{"compound": "zircon-type hafnium silicate", "system": "(001) plane strained biaxially by -0.5%", "method": "hybrid DFT (HSE06)", "a-axis lattice constant [Å]": 6.527, "c-axis lattice parameter [Å]": 5.965, "ρ_calc [g/cm3]": 7.072, "mean NN distance [Å]": 1.699, "shortest Hf nearest-neighbour distance [Å]": 2.097, "maximum distance from Hf to its first-shell neighbors [Å]": 2.254, "experiment": "HfSiO4 (zircon-type tetragonal, I41/amd): a = 6.572, c = 5.963 Å (earlier structure determination); unstrained HfSiO4 (tetragonal, I41/amd): density 7 g/cm³ (298 K)"}
{"compound": "AlAs2In5P4", "space_group": "P3m1", "method": "SevenNet-l3i5 (machine-learned potential)", "remark": "without LO-TO splitting", "ω_max(Γ) [1/cm]": 409}
{"compound": "Ge2Ir2U", "space_group": "I4/mmm", "system": "(001) plane strained biaxially by +1%", "method": "optB86b-vdW", "remark": "not the ground state", "net magnetization [μB per atom]": 0.43}
{"compound": "PuAl2", "space_group": "Fd-3m", "method": "DFT (PBEsol)", "remark": "not the ground state", "ρ_calc [g/cm3]": 8.602, "mean NN distance [Å]": 2.887, "a-axis lattice constant [Å]": 7.721, "average Al-site bond length (6 nearest neighbors) [Å]": 2.730, "experiment": "density 8.06 g/cm³ (Cu2Mg type, X-ray), a = 7.838 Å (X-ray diffraction)"}
{"compound": "LaAu3O4", "space_group": "Pm-3n", "method": "vdW-DF", "average volume per atom [Å³/atom]": 15.8}
{"compound": "GaPd2Y4Zn", "space_group": "R-3m", "method": "r2SCAN+rVV10", "DOS within ~0.2 eV of E_F [states/eV per atom]": 0.589}
{"compound": "F4In2Sn", "space_group": "I4/mmm", "system": "in the In2PbF4 lattice", "method": "rev-vdW-DF2", "strong-absorption onset (α = 10 μm⁻¹) [eV]": 2.428, "spectral reflectance at 589 nm [%]": 25.52, "refractive index at 589 nm": 3.041, "optical constant k at λ = 589 nm": 0.024, "refractive index at 193 nm": 1.567, "optical constant k at λ = 193 nm": 1.184}
{"compound": "MoO8Ta2", "space_group": "Cmm2", "system": "[010], [001] shear strain component = +6.75%", "method": "HSE06@PBE", "remark": "doubtful: the cells may differ in a second way, such as a distortion that only some of them made, so their differences needn't come from the stated change", "calculated energy band gap [eV]": 2.90}